compound; symmetry; case; lab value; method; remark; result
BaMn₂SnO₆; P4/mmm; at 3 GPa; -; LDA; -; "average DOS within approximately ±0.2 eV of the Fermi level 0.265 states/eV per atom; spin polarization near the Fermi level 44.85 %; maximum spin magnetic moment on a single atom 2.724 Bohr magnetons"
B2 TiRu; Pm-3m; -; melting point = 2130 °C, or 2403 K (B2, congruent, approximate); PBEsol; -; "average DOS within approximately ±0.2 eV of the Fermi level 0.254 states/eV per atom; Fermi velocity averaged over the Fermi surface 7.363 10⁵ m/s; melting temperature 2493 K"
Hf2TiSe3Te3; -; sheet; -; r²SCAN; -; average DOS within approximately ±0.2 eV of the Fermi level 0.182 states/eV per atom
PtTe; R3̄m; -1% biaxial strain in the (0001) plane; -; LDA; -; "average DOS within approximately ±0.2 eV of the Fermi level 0.490 states/eV per atom; Fermi velocity averaged over the Fermi surface 7.906 10⁵ m/s; ΔE vs. the undeformed cell 2.099 meV/atom; ⟨σ_∥⟩ (tension positive) -1.475 GPa"
Co₂Ni₂PbGe; P3m1; -; -; r²SCAN; -; average DOS within approximately ±0.2 eV of the Fermi level 0.849 states/eV per atom
AgAl₃; Cmmm; -; -; r²SCAN; -; average DOS within approximately ±0.2 eV of the Fermi level 0.336 states/eV per atom
NiCoSi; F4̄3m; -; -; MS2; doubtful; average DOS within approximately ±0.2 eV of the Fermi level 0.852 states/eV per atom
AgNi₂In; F4̄3m; -; -; WC; -; "average DOS within approximately ±0.2 eV of the Fermi level 0.626 states/eV per atom; Fermi velocity averaged over the Fermi surface 5.514 10⁵ m/s"
Mn₆ZnGeC₂; P4/mmm; +0.5% uniaxial strain along [001]; -; LDA; -; "average DOS within approximately ±0.2 eV of the Fermi level 0.855 states/eV per atom; spin polarization near the Fermi level -18.83 %; maximum spin magnetic moment on a single atom 1.572 Bohr magnetons; ΔE vs. the undeformed cell 0.351 meV/atom; tension-positive uniaxial stress 2.282 GPa"
C15 ZrFe2; Fd-3m; -2.25% uniaxial strain along [110]; unstrained ZrFe2 (Fd-3m): ordered moment = 2.11 μB (single crystal, for Fe, 4.2 K, polarized and unpolarized neutron diffraction); PBEsol; -; "average DOS within approximately ±0.2 eV of the Fermi level 0.895 states/eV per atom; spin polarization near the Fermi level -14.09 %; maximum spin magnetic moment on a single atom 1.725 Bohr magnetons; ΔE vs. the undeformed cell 4.938 meV/atom; tension-positive uniaxial stress -4.785 GPa"
MgAl₂CGe; P3m1; -1.2% uniaxial strain along [0001]; -; WC; -; average DOS within approximately ±0.2 eV of the Fermi level 0.155 states/eV per atom
Pb2NbSnO6; P4/mmm; -; -; optB86b-vdW; -; average DOS within approximately ±0.2 eV of the Fermi level 0.334 states/eV per atom
InGa₂PBi₂; I4̄m2; +3% biaxial strain in the (001) plane, other dimensions held; -; r2SCAN+rVV10; -; average DOS within approximately ±0.2 eV of the Fermi level 0.097 states/eV per atom
Ti2NbGe6; C222; -; -; r²SCAN; -; average DOS within approximately ±0.2 eV of the Fermi level 0.317 states/eV per atom
SnSiGe₂; Fmm2; +3% biaxial strain in the (001) plane; -; PBEsol; -; "average DOS within approximately ±0.2 eV of the Fermi level 0.097 states/eV per atom; ΔE vs. the undeformed cell 13.69 meV/atom; ⟨σ_∥⟩ (tension positive) 2.670 GPa"
Y4Pd4GaBi; P4/m; -; -; LAK; doubtful; average DOS within approximately ±0.2 eV of the Fermi level 0.522 states/eV per atom
Au7Zn; P2/m; -; -; LDA; -; average DOS within approximately ±0.2 eV of the Fermi level 0.274 states/eV per atom
MgLa2BiO6; R-3; -; -; revPBE+D3(BJ); -; average DOS within approximately ±0.2 eV of the Fermi level 0.445 states/eV per atom
CsRb; P4/mmm; +3% biaxial strain in the (100) plane; -; PW91; -; "average DOS within approximately ±0.2 eV of the Fermi level 0.999 states/eV per atom; Fermi velocity averaged over the Fermi surface 4.633 10⁵ m/s; ΔE vs. the undeformed cell 2.738 meV/atom; ⟨σ_∥⟩ (tension positive) 0.147 GPa"
Co₃NiTi₂; Amm2; -; -; TPSS; -; average DOS within approximately ±0.2 eV of the Fermi level 1.084 states/eV per atom
Cu₂NF; P4̄m2; at 10 GPa; -; PBEsol; -; "average DOS within approximately ±0.2 eV of the Fermi level 0.300 states/eV per atom; Fermi velocity averaged over the Fermi surface 3.677 10⁵ m/s"
PdAu2In3; R3m; at 8 GPa; -; RPBE; -; average DOS within approximately ±0.2 eV of the Fermi level 0.356 states/eV per atom
CsCl-type CaCd; -; -; -; LDA; -; "average DOS within approximately ±0.2 eV of the Fermi level 0.647 states/eV per atom; Fermi velocity averaged over the Fermi surface 6.883 10⁵ m/s"
CrNiSb; P6̄2m; +1% biaxial strain in the (0001) plane, other dimensions held; -; PBEsol; doubtful; "average DOS within approximately ±0.2 eV of the Fermi level 0.423 states/eV per atom; spin polarization near the Fermi level 4.98 %"
Hf₂Zr₂NbN₅; I4/mmm; at 10 GPa; -; LDA; -; average DOS within approximately ±0.2 eV of the Fermi level 0.297 states/eV per atom
CoPSe3; R-3; at 8 GPa; -; rev-vdW-DF2; -; average DOS within approximately ±0.2 eV of the Fermi level 0.390 states/eV per atom
TiSe2; -; sheet, +1% biaxial strain in its plane; -; PBE; -; "average DOS within approximately ±0.2 eV of the Fermi level 0.248 states/eV per atom; ΔE vs. the undeformed cell 0.668 meV/atom; mean in-plane 2D stress (positive = tensile) 0.690 N/m"
Pb₂Mo₃C₃Sn₂; P3m1; -; -; vdW-DF-cx; -; average DOS within approximately ±0.2 eV of the Fermi level 0.492 states/eV per atom
C15b MgCu₄Sn; -; at 16 GPa; -; revTPSS; doubtful; average DOS within approximately ±0.2 eV of the Fermi level 0.140 states/eV per atom
HfTiN₂; P4/mmm; -; -; AM05; -; "average DOS within approximately ±0.2 eV of the Fermi level 0.398 states/eV per atom; Fermi velocity averaged over the Fermi surface 7.522 10⁵ m/s"
TaCrC₂; R3̄m; -; -; LAK; -; "average DOS within approximately ±0.2 eV of the Fermi level 0.333 states/eV per atom; Fermi velocity averaged over the Fermi surface 5.355 10⁵ m/s; spin polarization near the Fermi level 30.26 %; maximum spin magnetic moment on a single atom 2.349 Bohr magnetons"
TaNb₂VN₄; R3m; -; -; revPBE; -; average DOS within approximately ±0.2 eV of the Fermi level 0.619 states/eV per atom